Calculated properties

MoSSe (space group Cm), +2.25% biaxial strain in the (100) plane; HSE06+D3(BJ) (remark: without LO-TO splitting); highest optical phonon frequency at Γ: 456 cm-1 [measured: MoSSe (Janus 2H-type monolayer, P3m1): highest zone-centre phonon 441 cm⁻¹ (monolayer, 298 K, Raman)]
GeO2 (space group I41/amd); r²SCAN (remark: without LO-TO splitting); highest optical phonon frequency at Γ: 832 cm-1 [measured: GeO2 (rutile-type, P42/mnm): highest zone-centre phonon 873 cm⁻¹ (300 K, micro-Raman spectroscopy)]
BaAg2S2 (space group I41/amd); Hartree-Fock (remark: without LO-TO splitting); highest optical phonon frequency at Γ: 298 cm-1
NbTiSi4 (space group C2/m); HISS (remark: without LO-TO splitting); highest optical phonon frequency at Γ: 368 cm-1
KNbO3 (space group P4mm), -4.5% uniaxial deformation along [001]; GGA-PBEsol (remark: doubtful: two programs disagree under PBEsol; without LO-TO splitting); highest optical phonon frequency at Γ: 559 cm-1 [measured: unstrained KNbO3 (orthorhombic perovskite, Amm2): highest zone-centre phonon 602 cm⁻¹ (ceramic, 300 K, Raman scattering)]
Pt9MgAl2 (space group P-3m1), constrained to the Pt9Al2Ga lattice; GGA-PBEsol (remark: without LO-TO splitting); highest optical phonon frequency at Γ: 298 cm-1
Zr8LiPdAg2 (space group I4/mmm), strained +4.5% in shear between [100] and [001]; GGA-PBEsol (remark: without LO-TO splitting); highest optical phonon frequency at Γ: 425 cm-1
Al2Cu2S2TeSe (space group Cm), constrained to the Sc2Cu2S2TeSe lattice; r²SCAN (remark: doubtful: a control may not isolate what it is meant to, or may not be quite as described; without LO-TO splitting); highest optical phonon frequency at Γ: 381 cm-1